- Pb2SSe (space group R-3m, #166), (11-20) face, 8.6 Å film: DFT-PBE electron affinity 3.42 eV
- Y2GeSiO7 (space group Cm, #8), neutral silicon on the germanium site, 55-atom cell: PBE0 calculated widest gap near the Fermi level 7.082 eV, calculated gap between filled and empty levels 7.082 eV
- GaAl3O6 (space group Cm, #8), germanium-on-aluminum substitution (site 3 of 3), 1 in 12: DFT-PBE calculated widest gap near the Fermi level 2.451 eV, calculated gap between filled and empty levels 0.000 eV; vs experimental value: GaAl3O6 (alloy, R-3c): band gap 7.88 eV (film, XPS energy-loss onset)
- Zr4CN (space group Cmmm, #65): DFT-PBEsol bulk modulus 176 GPa
- HgCd2Se3 (space group P3m1, #156): DFT-PBEsol (remark: doubtful) elastic constant C13 36.86 GPa, elastic constant C33 81.12 GPa, elastic constant C44 12.72 GPa
- GeSi2N4 (space group Cc), neutral H interstitial, 28-atom cell, from the pure elements: MACE-MPA-0 (machine-learned potential) formation energy 0.04 eV
- Ti5CP4 (space group C2/m, #12), neutral vacancy on the phosphorus sublattice (site 1 of 2), 30-atom cell, from the pure elements: DFT-PBEsol formation energy 1.74 eV
- Mg4K4SbAs3 (space group I4mm, #107): DFT-PBEsol electron effective mass 0.14 electron masses
- SrBa2Si6 (space group P-1, #2), neutral vacancy on the strontium sublattice, 36-atom cell: DFT-r2SCAN density of states within about 0.4 eV of the Fermi level 0.294 states/eV per atom
- Sn3ZnTe4 (space group Pm-3m, #221): PET-MAD-S 1.6 (machine-learned potential) formation energy -0.23 eV per atom
- Nb2CN (space group P3m1, #156): DFT-r2SCAN lattice constant a 3.033 Å, lattice constant c 16.44 Å
- CaLi2SiO4 (space group I-42m, #121), (100) face, 7.6 Å film: DFT (LDA) ionization energy 7.11 eV
- ZrTiS4 (space group P21/m): PET-OMat-S (machine-learned potential) volume 19.2 Å³ per atom
- Pt4SeS7, chlorine-on-sulfur substitution (site 1 of 3) in a sheet, 1 in 21: DFT-PBE lattice constant a 7.192 Å, height between the outermost atoms 2.951 Å, mean distance from the doped site to its 3 nearest neighbours 2.601 Å, change in area per atom 0.187 %
- AlZr4ScN2 (space group P-6m2, #187): SevenNet-l3i5 (machine-learned potential) bulk modulus 139 GPa
- NbTiSr2O6 (space group I4/m, #87), lanthanum-on-strontium substitution, 1 in 6: DFT-PBEsol lattice constant a 5.579 Å, lattice constant c 7.953 Å, mean distance from the doped site to its 12 nearest neighbours 2.773 Å, change in volume per atom 0.135 %
- Zr2Hf3N5 (space group R-3m, #166): DFT-PBE (remark: doubtful: it includes the strain energy of another functional's geometry) formation energy -1.85 eV per atom
- WNbO4 (space group Cmmm), (010) surface, 7.0 Å film: optB88-vdW density of states within about 0.2 eV of the Fermi level 0.464 states/eV per atom
- Cs2SiCl5F (space group I4mm, #107): DFT-PBEsol (remark: doubtful) hole mass (harmonic mean over directions) 1.904 m_e
- hexagonal CdCsBr3, (10-10) face, 20.5 Å film: HSE06@PBE calculated band gap 4.06 eV; vs experimental value: bulk CdCsBr3 (P63/mmc): optical gap 4.1 eV (experimental value quoted from earlier work)
- 2H-WSSe: DFT (LDA) electron effective mass 0.46 electron masses
- Li3NaF4 (space group Pm-3m, #221): DFT-PBEsol volume 9.4 Å³ per atom
- spinel Cr2CdS4: LAK largest spin moment on one atom 3.037 μB; vs experimental value: ordered moment 3 μB (normal cubic spinel, single crystal, for Cr, 2 K, SQUID magnetometry)
- GaAlP2 (space group P3m1), (11-20) surface, 7.6 Å film: DFT-PBE (remark: doubtful: it includes the strain energy of another functional's geometry) surface energy 0.74 J/m²
- PtNi4La (space group Cmmm, #65): DFT-PBEsol density of states within about 0.4 eV of the Fermi level 1.049 states/eV per atom, spin polarisation near the Fermi level -25.71 %, largest spin moment on one atom 0.325 μB, energy of mixing from LaNi5 and LaPt5 in the P6/mmm structure -80.03 meV/atom
- Sn4SeS3 (space group Pm, #6), 2D sheet, 1 layer: rev-vdW-DF2 cleavage energy 0.51 J/m²
- MgZn3O4 (space group Pm): MACE-MPA-0 (machine-learned potential) volume 12.3 Å³ per atom
- Sn2Cr (space group P6_222, #180), (0001) face, 5.0 Å film: DFT-PBEsol density of states within about 0.2 eV of the Fermi level 0.636 states/eV per atom, spin polarisation near the Fermi level -1.17 %, largest spin moment on one atom 3.264 μB
- FeCdO2 (space group I4_122, #98): DFT (LDA) magnetic moment 0.75 μB per atom
- zinc-blende InAs, magnesium-on-indium substitution, 25% Mg: PW91 (remark: doubtful) net spin moment of the cell 0.344 μB, largest spin moment on one atom 0.039 μB
- Nb4P4SeS3 (space group C2, #5): DFT-PBEsol mean distance from Se to its 4 nearest neighbours 2.652 Å, mean distance from S to its 4 nearest neighbours 2.593 Å
- HgCdSe2, (11-20) film, about 9 Å thick, with Te for the outermost Se: DFT-PBE ionization energy 5.38 eV